GaZnRbF6 in Imma, no. 74 (spin polarisation off) was studied in r2SCAN+U, where its computed Eg^dir equals 4.67 eV.

Within r2SCAN meta-GGA, Cs3AgCl4 in C2 is found to have a mass density of 4.10 g/cm^3, an energy relative to the most stable decomposition products of 27 meV/atom and a cohesive energy of the solid of 3.10 eV per atom.

PbBiO2Br in Cmcm was studied in r2SCAN meta-GGA, where its formation enthalpy equals -1.34 eV per atom.

Mn9Ba3Sb2As6 in I4mm, no. 107 was studied in r2SCAN+rVV10, where its highest magnetic moment on any atom equals 4.24 μB, its μ_0M_s equals 0.13 T, its magnitude of the spin polarization at the Fermi level equals 32 % and its ferromagnetic stabilization energy relative to the lowest competing magnetic order equals -339 meV per magnetic atom.

Cu2Fe4Y in P42/mnm, no. 136 was studied in r2SCAN meta-GGA, where its mass density equals 7.09 g/cm^3, its energy relative to the most stable decomposition products equals 180 meV/atom, its cohesive energy of the solid equals 4.29 eV per atom and its N(EF) equals 0.62 per eV per atom.

AlInS2 in I4/mcm, no. 140 was studied in r2SCAN meta-GGA, where its total magnetic moment per atom equals 0.00 Bohr magnetons per atom.

NaBeN in Pnma was studied in HSE06 hybrid DFT, where its computed bandgap energy equals 2.85 eV.

full-Heusler VFe2Si was studied in r2SCAN meta-GGA, where its mass density equals 7.11 g/cm^3, its energy relative to the most stable decomposition products equals -32 meV/atom, its cohesive energy of the solid equals 5.03 eV per atom and its N(EF) equals 0.36 per eV per atom.

Within GGA-PBE, ZrCs2Te3 in C2/m, no. 12 is found to have a mean atomic volume of 51.7 Å3/atom.

Within GGA-PBE, ThTe in P-6m2, no. 187 is found to have a mean atomic volume of 31.6 Å3/atom. In the lab, ThTe (Pm-3m) shows a volume of 28.02 Å³/atom (diffraction).

Within a learned potential, which relaxed it where DFT didn't, Cr2PbO8 in C2/m, no. 12 is found to have a volume after relaxation with a machine-learning potential only of 13.85 Å3/atom, a formation energy after relaxation with a machine-learned potential only of -1.321 eV per atom and a distance to the convex hull for the structure optimised solely with a machine-learnt potential of 103 meV/atom.

FeSb2O6 in Immm, no. 71 was studied in r2SCAN+U, where its shear modulus of elasticity equals 104.6 GPa and its Young's modulus equals 263 GPa.